Computed values

In the lab, TlY (Pm-3m) shows a = 3.751 Å (diffraction). CsCl-type TlY was studied in DFT-PBEsol, where its lattice constant a equals 3.737 Å.
Within DFT (LDA), hexagonal wurtzite Al0.75Sc0.25N having Be on 12.5% of its cation sites and compensating vacancies on 4.17% of its N sites (zero stress, one Al30Sc12Be6N46 special quasirandom structure (SQS)) (remark: not checked against measurements) is found to have a lattice constant a of 3.186 Å and a lattice constant c of 4.888 Å.
sphalerite-structure AlN:(Zn,Zr) with 4.17 at.% Zn and 4.17 at.% Zr relative to all cations (zero stress, one Al44Zn2Zr2N48 special quasirandom structure (SQS)) was studied in DFT (LDA) (remark: not checked against measurements), where its lattice constant a equals 4.375 Å.
rock-salt GaN co-doped with 4.17 at.% Mg and 4.17 at.% Ti (cation basis) (zero stress, one Ga44Mg2Ti2N48 special quasirandom structure (SQS)) was studied in DFT-PBEsol (remark: not checked against measurements), where its lattice constant a equals 4.227 Å.
Within r2SCAN+rVV10, polar orthorhombic (Pca21) HfO2 with Si on 3.12% of the cation sites and Sn on 3.12% of the cation sites (stress-free, one quasi-random Hf30SiSnO64 cell) (remark: not checked against measurements) is found to have a lattice constant a of 5.251 Å, a lattice constant b of 5.001 Å and a lattice constant c of 5.032 Å.
rutile TiO2 ((001) film at -0.5% biaxial strain, space group P42/mnm, the ideal rutile cell's axes a ≤ b) was studied in DFT-PBEsol (remark: not checked against measurements; its symmetry isn't settled), where its lattice constant a equals 4.570 Å, its lattice constant b equals 4.570 Å, its lattice constant c equals 2.948 Å and its volume per formula unit equals 30.79 Å³.
As measured, Au2InLu (Fm-3m) has a = 6.822 Å (Heusler type, 298 K, cubic cell doubled relative to CsCl cell). L21 Au2InLu was studied in DFT-r2SCAN, where its lattice constant a equals 6.862 Å.
Within r2SCAN+rVV10, Yb-substituted polar orthorhombic Hf0.5Zr0.5O2 with Yb on 6.25% of cation sites and 1.56% of the O sites vacant to compensate it (zero stress, one Hf15Zr15Yb2O63 special quasirandom structure (SQS)) (remark: not checked against measurements) is found to have a lattice constant a of 5.257 Å, a lattice constant b of 5.051 Å and a lattice constant c of 5.087 Å.
In the lab, BaPbZn (P63/mmc) shows a = 4.801, c = 9.722 Å (diffraction). BaPbZn (space group P63/mmc, no. 194) was studied in DFT-r2SCAN, where its lattice constant a equals 4.792 Å and its lattice constant c equals 9.960 Å.
zinc blende GaN doped with 37.5% Sc on the cation sites (zero stress, one Ga30Sc18N48 special quasirandom structure (SQS)) was studied in r2SCAN+rVV10, where its lattice constant a equals 4.630 Å.
the perovskite polymorph of BaSnO3 ((110) film at +2% biaxial strain, space group Ibam, pseudocubic axes a ≤ b) was studied in DFT-PBEsol (remark: not checked against measurements; its symmetry isn't settled), where its lattice constant a equals 4.137 Å, its lattice constant b equals 4.137 Å, its lattice constant c equals 4.205 Å, its volume per formula unit equals 71.91 Å³, its mean bond angle at the anions that join octahedra equals 173.4 degrees and its largest deviation of a cell angle from 90° equals 1.9 degrees.
zinc blende Al0.67Sc0.33N doped with 12.5% Y on the cation sites (zero stress, one Al26Sc16Y6N48 special quasirandom structure (SQS)) was studied in DFT-PBEsol (remark: not checked against measurements), where its lattice constant a equals 4.635 Å.